DFT results

DFT-PBEsol predicts that AuPb<sub>2</sub>Sn<sub>2</sub> in Aea2 has a volume of 27.0 Å3/atom. DFT-PBE predicts that a Ga<sub>3</sub>AsSb<sub>2</sub>(11-20) slab in P3m1 (film 4.3 angstroms in thickness) has an ionization potential of 4.95 eV. DFT-PBE predicts that a Ni<sub>3</sub>Cu<sub>3</sub>Al<sub>2</sub>(11-20) slab in R-3m (film 4.1 angstroms in thickness) has a calculated energy band gap of 0.00 eV. GFN1-xTB (tight binding) predicts that V<sub>Si</sub>[0] in lonsdaleite Si (36 atoms/cell) has a calculated energy separation between the highest filled and lowest empty states of 0.000 eV. DFT-PBE gives the (11-20) surface of Zr3MoN4 in P-6m2 (6.2 Å film) an average DOS within approximately ±0.2 eV of the Fermi level of 0.593 states/eV per atom. DFT (LDA) gives Si<sub>2</sub>COS in Cc (remark: doubtful) a hole effective mass m<sub>h</sub>* harmonically averaged over directions of 2.049 m_e. DFT-PBEsol predicts that orthorhombic NiGe in Pnma (remark: doubtful: it includes the strain energy of another functional's geometry) has an E<sub>f</sub> of -0.31 eV/atom. DFT-PBEsol predicts that Ge<sub>i</sub>[0] in Si<sub>2</sub>CGe in R3m (28-atom supercell, referenced to the pure elements) (remark: doubtful) has an E<sub>f</sub> of 0.23 eV. DFT-PBEsol gives a neutral Mg-on-Ti antisite in a sheet of MgTiO3 (30-atom cell, from the pure elements) an E<sub>f</sub> of 6.88 eV. HSE06@PBE gives an atomically thin sheet of InGaSe<sub>2</sub> in R3m (layer number N = 1) (remark: doubtful) an EA of 4.14 eV. DFT (r2SCAN) gives a Pb<sub>2</sub>SeTe(11-20) slab in R-3m (film 6.7 angstroms in thickness) a calculated energy band gap of 0.00 eV. Experiment gives bulk PbSe0.5Te0.5 (alloy, Fm-3m) a band gap of 0.3 eV (300 K, optical gap). DFT (LDA) gives a neutral Se interstitial in Ti2ZrSSe5 in P3m1 (36-atom cell) (remark: doubtful) an average DOS within approximately ±0.4 eV of the Fermi level of 0.357 states/eV per atom. HSEsol gives a zinc-blende CuCl(110) slab in F-43m (film 9.6 angstroms in thickness) (remark: doubtful: the cells may differ in a second way, such as a distortion that only some of them made, so their differences needn't come from the stated change) an EA of 3.90 eV. DFT (r2SCAN) gives MgSn<sub>2</sub>ZnO<sub>4</sub> in Cmmm an average nearest-neighbor distance around Sn (CN = 6) of 2.457 Å. PBE+D3(BJ) predicts that BeZn<sub>3</sub>S<sub>3</sub>Se in R3m has a calculated minimum direct band gap of 1.963 eV. DFT (r2SCAN) gives a delafossite PdCoO<sub>2</sub>(11-20) slab (film 8.4 angstroms in thickness) a workfunction of 4.59 eV. In the lab, PdCoO2 (R-3m) shows a work function of 7.8 eV (single crystal, (0001) face, scanning tunnelling microscopy). DFT-PBEsol gives WMo<sub>3</sub>N<sub>4</sub> in P-6m2 an average DOS within approximately ±0.4 eV of the Fermi level of 0.383 states/eV per atom. r2SCAN+SOC predicts that YBr in P-3m1 has an average DOS within approximately ±0.2 eV of the Fermi level of 1.384 states/eV per atom and a Fermi velocity averaged over the Fermi surface of 2.007 10⁵ m/s. PBE+rVV10L gives a LuTaO<sub>4</sub>(010) slab in Pc (film 15.1 angstroms in thickness) an EA of 3.55 eV. DFT-PBE gives a neutral Si vacancy in SiO2 in Imma (36-atom cell) a total spin moment m<sub>s</sub> of the cell of 4 μ_B and a largest atomic spin magnetic moment of 0.702 μ_B. DFT-PBEsol predicts that a MnCo(11-20) slab in P-6m2 (film 7.3 angstroms in thickness) (remark: doubtful) has an average DOS within approximately ±0.2 eV of the Fermi level of 2.023 states/eV per atom. r2SCAN+D3(BJ) predicts that an atomically thin sheet of δ-GaSe in P6<sub>3</sub>mc (3-layer stack) has an ionization potential of 5.57 eV. When GaSe (phase not stated) is measured, the ionisation energy is 5.4 eV. PET-OMat-S (machine-learned potential) gives a neutral Mg-on-Si antisite (site 2 of 2) in Mg4SnSi3N8 in C2 (32-atom cell, from the pure elements) an E<sub>f</sub> of 4.91 eV. TPSS predicts that a sheet of orthorhombic Sb2Se3 in Pnma (2 layers) has an EA of 4.23 eV. Measurements on Sb2Se3 (Pnma) find an electron affinity of 4.15 eV. SCAN gives an atomically thin sheet of 2H-MoTe<sub>2</sub> (2-layer stack) a calculated energy band gap of 1.04 eV. As measured, MoTe2 (1H hexagonal monolayer, P63/mmc) has a band gap of 1.9 eV (monolayer, film, 9 K, scanning tunneling spectroscopy). vdW-DF-cx predicts that a sheet of W2MoS3Se3 in Cm (1 layer) (remark: doubtful: it includes the strain energy of another functional's geometry) has an E<sub>f</sub> of -0.72 eV/atom. DFT (LDA) gives an atomically thin sheet of In<sub>4</sub>Se<sub>3</sub>S in C2/m (2-layer stack) an EA of 4.88 eV. rigid-ion Morse (force field) gives a MgO(001) slab in Fm-3m (film 6.4 angstroms in thickness) a surface energy per unit area of 1.11 J/m2. Experimentally, the (001) surface of MgO (Fm-3m) has a surface energy of 1.2 J/m² ((001) face, extrapolated to 0 K, cleavage or contact angle). rigid-ion Morse (force field) predicts that an orthorhombic perovskite SrZrO<sub>3</sub>(100) slab in Pnma (film 8.7 angstroms in thickness) has a surface energy per unit area of 1.87 J/m2. DFT-PBEsol gives a HgZnSeTe(11-20) slab in P3m1 (film 4.3 angstroms in thickness) an ionization potential of 5.64 eV. EAM (force field) predicts that the (001) surface of W2Mo in I4/mmm (9.4 Å film) has a surface energy per unit area of 3.21 J/m2. DFT-PBEsol predicts that ZrTiSi<sub>4</sub> in Amm2 has a volume of 15.1 Å3/atom.